Computed values

Formula & Space group & System & Functional & Remark & Result & observed \\
\hline
In$_{3}$Al$_{2}$GaAs$_{3}$Sb$_{3}$ & P31m, no. 157 & - & r²SCAN & - & shear modulus (Hill average) 30.17 GPa; Young's modulus (Hill average) 76.77 GPa; energy of mixing from InGaAsSb and InAlAsSb in the P3m1 structure 0.746 meV/atom; Poisson's ratio (Hill average) 0.272; Vickers hardness (empirical estimate) 4.555 GPa; longitudinal speed of sound in a polycrystal 4.358 km/s & - \\
HfZrN$_{2}$O & I4mm, no. 107 & - & GGA-PBEsol & without LO-TO splitting & top optical phonon 775 cm-1 & - \\
CaPdAg & Imma, no. 74 & - & LAK & - & calculated band gap 0.00 eV & - \\
CaPtIn5 & P4/mmm & Zn substituting for Pt, 1 in 4 & GGA-PBEsol & - & density of states within about 0.4 eV of the Fermi level 0.385 states/eV per atom & - \\
MnCo$_{2}$Ge & Cmmm, no. 65 & - & GGA-PBEsol & - & density of states within about 0.4 eV of the Fermi level 0.474 states/eV per atom; spin polarisation near the Fermi level 46.93 %; largest spin moment on one atom 2.889 μB & MnCo2Ge (Fm-3m): ordered moment = 3.25 μB (for Mn, XMCD) \\
PdSe$_{2}$ & Pa$\bar{3}$, no. 205 & Mo dopant on a Pd site, on 1 of 8 sublattice sites & r2SCAN+SOC & - & density of states within about 0.4 eV of the Fermi level 0.566 states/eV per atom & - \\
CaWO4 & C2/c & Sb substituting for W, 1 in 4 & LMBJ & - & net spin moment of the cell 1 μB; largest spin moment on one atom 0.386 μB & - \\
PtAu$_{3}$ & Pmm2, no. 25 & neutral Au vacancy (site 3 of 3), 32-site supercell & vdW-DF-C09 & - & density of states within about 0.4 eV of the Fermi level 0.461 states/eV per atom & - \\